ZrSc2Cd (P4/mmm, no. 123), +2.25% biaxial strain in the (001) plane, other dimensions held / PBEsol / density of states within about 0.2 eV of the Fermi level: 1.055 states/eV per atom / mean Fermi velocity: 2.308 10⁵ m/s / energy relative to the unstrained cell: 9.803 meV/atom / mean in-plane stress, positive in tension: 3.298 GPa
Zr2GeC MAX phase / WC / density of states within about 0.2 eV of the Fermi level: 0.376 states/eV per atom
LaTa2Ge2 (I4/mmm) / TASK / density of states within about 0.2 eV of the Fermi level: 0.262 states/eV per atom
Al3ZnNiPtZr3 (P-6, no. 174) / HISS / density of states within about 0.2 eV of the Fermi level: 0.317 states/eV per atom
Al4Ni3Rh (P4/mmm, no. 123) / r²SCAN+SOC / density of states within about 0.2 eV of the Fermi level: 0.493 states/eV per atom
GaIn2Zn2Ge (P1, no. 1), +0.8% biaxial strain in the (001) plane / PBEsol / density of states within about 0.2 eV of the Fermi level: 0.330 states/eV per atom / energy relative to the unstrained cell: 0.852 meV/atom / mean in-plane stress, positive in tension: 0.868 GPa
SnZnTa4C2 (P-6m2, no. 187), on the lattice of Ta4ZnGaC2 / PBEsol / density of states within about 0.2 eV of the Fermi level: 0.494 states/eV per atom
MnYC (P4_2/mmc, no. 131) / PBEsol (remark: not the ground state) / density of states within about 0.2 eV of the Fermi level: 0.815 states/eV per atom / spin polarisation near the Fermi level: -24.62 % / shear modulus (Hill average): 69.46 GPa / Young's modulus (Hill average): 172.4 GPa / elastic constant C11: 322.2 GPa / elastic constant C12: 33.76 GPa
Ti2TaSiC4 (P3m1, no. 156) / r²SCAN / density of states within about 0.2 eV of the Fermi level: 0.333 states/eV per atom
strontium manganite (R-3c, no. 167) / LAK (remark: not the ground state) / density of states within about 0.2 eV of the Fermi level: 0.164 states/eV per atom / spin polarisation near the Fermi level: -48.20 % / largest spin moment on one atom: 2.873 μB [expt.: SrMnO3 (Pm-3m): ordered moment 2.6 μB (for Mn, 77 K, neutron diffraction)]
manganese ditelluride (R-3m, no. 166) / LDA / density of states within about 0.2 eV of the Fermi level: 0.757 states/eV per atom / spin polarisation near the Fermi level: -21.63 % / largest spin moment on one atom: 2.857 μB [expt.: MnTe2 (pyrite, Pa-3): ordered moment 5 μB (for Mn)]
CuRhLa2Ge4 (Amm2, no. 38) / PBEsol / density of states within about 0.2 eV of the Fermi level: 0.399 states/eV per atom
Zn2Sn3Te5 (R-3m, no. 166) / MS-PBEl / density of states within about 0.2 eV of the Fermi level: 0.178 states/eV per atom
HfV2Se6 (C2/m) / r²SCAN+rVV10 / density of states within about 0.2 eV of the Fermi level: 0.383 states/eV per atom / spin polarisation near the Fermi level: 71.72 % / largest spin moment on one atom: 1.395 μB
Sc3TiSn2N2 (P3m1) / PBEsol / density of states within about 0.2 eV of the Fermi level: 0.385 states/eV per atom / shear modulus (Hill average): 84.43 GPa / Young's modulus (Hill average): 207.1 GPa / elastic constant C11: 241.4 GPa / elastic constant C12: 77.86 GPa / elastic constant C13: 62.33 GPa
Sn6AgNi2 (C2/m, no. 12), -0.75% biaxial strain in the (001) plane / PBEsol / density of states within about 0.2 eV of the Fermi level: 0.415 states/eV per atom / energy relative to the unstrained cell: 0.561 meV/atom / mean in-plane stress, positive in tension: -0.611 GPa
Au3Cr5 (P4/mmm, no. 123) / PBEsol (remark: doubtful) / density of states within about 0.2 eV of the Fermi level: 0.696 states/eV per atom / spin polarisation near the Fermi level: 14.50 % / shear modulus (Hill average): 56.85 GPa / Young's modulus (Hill average): 151.2 GPa / elastic constant C11: 191.8 GPa / elastic constant C12: 125.6 GPa
AlY (Cmcm, no. 63) / HSE06 (remark: doubtful: it relaxed to a cell whose proportions differ from the given one's by over 8%) / density of states within about 0.2 eV of the Fermi level: 0.774 states/eV per atom / mean Fermi velocity: 3.844 10⁵ m/s / shear modulus (Hill average): 23.26 GPa / Young's modulus (Hill average): 57.96 GPa / Poisson's ratio (Hill average): 0.246 / longitudinal speed of sound in a polycrystal: 4.231 km/s
InSc2Se (R3m, no. 160) / rSCAN / density of states within about 0.2 eV of the Fermi level: 0.625 states/eV per atom / mean Fermi velocity: 3.485 10⁵ m/s
Ta2TiSi2C5 (P3m1), at 15 GPa / PBEsol / density of states within about 0.2 eV of the Fermi level: 0.388 states/eV per atom
Al3AgTi (P3m1, no. 156), at 20 GPa / LDA / density of states within about 0.2 eV of the Fermi level: 0.572 states/eV per atom
Zr3Se2 (I4/mmm, no. 139), at 4.5 GPa / r²SCAN+D3(BJ) / density of states within about 0.2 eV of the Fermi level: 0.364 states/eV per atom
FeSi-type AlPt, -2.4% uniaxial strain along [001] / HSE06 / density of states within about 0.2 eV of the Fermi level: 0.148 states/eV per atom / energy relative to the unstrained cell: 6.202 meV/atom / uniaxial stress, positive in tension: -6.074 GPa
InCu3Au4 (I4/mmm, no. 139), +0.8% uniaxial strain along [100] / PBEsol / density of states within about 0.2 eV of the Fermi level: 0.348 states/eV per atom / uniaxial stress, positive in tension: 0.521 GPa